Computed values

At the PBEsol level, pyrite PtN2 shows a lattice parameter along the a axis of 4.800 angstrom, a ρ_calc of 13.40 g/cm^3, an average distance from each atom to its closest neighbor of 1.637 angstrom and an average distance between each N atom and its closest neighbour of 1.419 angstrom. Experimentally, PtN2 (Pa-3) has a = 4.804 Å (synchrotron X-ray diffraction).
According to PBEsol, orthorhombic Mn-Fe-Pd-Ni compound MnFePd2Ni4 in Pmm2, #25 has a lattice parameter along the a axis of 3.621 angstrom, a lattice constant b of 3.637 angstrom and a lattice constant c of 7.243 angstrom.
According to r2SCAN, monoclinic InAlBP3 in Cm, #8 has a lattice parameter along the a axis of 12.44 angstrom, a lattice constant b of 3.680 angstrom, a lattice constant c of 5.419 angstrom, a ρ_calc of 3.651 g/cm^3, an average distance from each atom to its closest neighbor of 2.153 angstrom and an average distance between In and its 4 nearest neighbours of 2.524 angstrom.
At the r2SCAN level, tetragonal gallium aluminum nitride Ga2Al3N5 in I4/mmm, #139 shows a lattice parameter along the a axis of 2.909 angstrom and a lattice constant c of 20.60 angstrom.
At the r2SCAN level, Ru on the Y site in rocksalt YN in Fm-3m, #225 (sublattice concentration 1/16) shows a lattice parameter along the a axis of 4.851 angstrom, a doped-site bond distance d_avg, averaged over the 6 nearest neighbours of 2.376 angstrom and a relative change in mean atomic volume of -2.744 %.
At the HSE06 level, monoclinic zinc arsenide ZnAs2 in P21/c, #14 shows a lattice parameter along the a axis of 9.313 angstrom, a lattice constant b of 7.746 angstrom, a lattice constant c of 8.060 angstrom, a ρ_calc of 5.037 g/cm^3, an average distance from each atom to its closest neighbor of 2.433 angstrom and a β angle of the conventional unit cell of 102.5 °. As measured, it has a = 9.287, b = 7.691, c = 8.01 Å (X-ray diffraction, on the paper's own axes) and a density of 5.08 g/cm³.
According to r2SCAN, Ge on the C site (site 7 of 7) in rhombohedral TaSi6C7 in R3m, #160 (doped with 3.57% germanium) has a lattice parameter along the a axis of 3.145 angstrom, a lattice constant c of 54.89 angstrom, a doped-site bond distance d_avg, averaged over the 4 nearest neighbours of 2.166 angstrom and a relative change in mean atomic volume of 2.834 %.
According to r2SCAN, Sn on the Ga site (site 3 of 3) in orthorhombic Y-Zn-Ga compound Y4ZnGa3 in Pmm2, #25 (sublattice concentration 1/12) has a lattice parameter along the a axis of 4.093 angstrom, a lattice constant b of 4.316 angstrom, a lattice constant c of 10.95 angstrom, a doped-site bond distance d_avg, averaged over the 2 nearest neighbours of 2.728 angstrom and a relative change in mean atomic volume of 1.023 %.
According to r2SCAN, Nb3W2Mo2 in Fmmm has a lattice parameter along the a axis of 3.206 angstrom, a lattice constant b of 4.560 angstrom, a lattice constant c of 31.81 angstrom, a ρ_calc of 11.97 g/cm^3, an average distance from each atom to its closest neighbor of 2.732 angstrom and an average distance between Nb and its 8 nearest neighbours of 2.809 angstrom.
According to r2SCAN, trigonal Ti6NO2 in P-31m, #162 has a lattice parameter along the a axis of 5.138 angstrom and a lattice constant c of 4.767 angstrom.
According to r2SCAN, Bi substituting for Sc (site 2 of 2) in Sc6SiSe3S2 in C2/m (1 in 18) has a lattice parameter along the a axis of 6.660 angstrom, a lattice constant b of 11.50 angstrom, a lattice constant c of 6.705 angstrom and a relative change in mean atomic volume of 3.260 %.
At the r2SCAN level, La on the Sr site in cubic LiSr4B3N6 in Im-3m, #229 (sublattice concentration 1/16) shows a lattice parameter along the a axis of 7.462 angstrom, a doped-site bond distance d_avg, averaged over the 6 nearest neighbours of 2.600 angstrom and a relative change in mean atomic volume of 0.667 %.
According to r2SCAN, theta-Al2Cu in I4/mcm, #140 has a lattice parameter along the a axis of 6.011 angstrom and a lattice constant c of 4.775 angstrom. Experiment gives it a = 6.063, c = 4.872 Å (CuAl2 type (tI12)).
According to r2SCAN, Li on the Zr site in rocksalt ZrN in Fm-3m, #225 (doped with 12.5% lithium) has a lattice parameter along the a axis of 4.560 angstrom, a doped-site bond distance d_avg, averaged over the 6 nearest neighbours of 2.316 angstrom and a relative change in mean atomic volume of -1.695 %.
At the r2SCAN level, Ca on the Sr site in tetragonal strontium palladium indium silicide SrPd2InSi in P4/nmm, #129 (doped with 12.5% calcium) shows a lattice parameter along the a axis of 4.390 angstrom, a lattice constant c of 10.63 angstrom, a doped-site bond distance d_avg, averaged over the 17 nearest neighbours of 3.378 angstrom and a relative change in mean atomic volume of -0.657 %.
According to PBEsol, tetragonal Ti-Mn-Cu-In compound TiMnCu4In2 in P4/mmm, #123 has a lattice parameter along the a axis of 4.365 angstrom and a lattice constant c of 6.058 angstrom.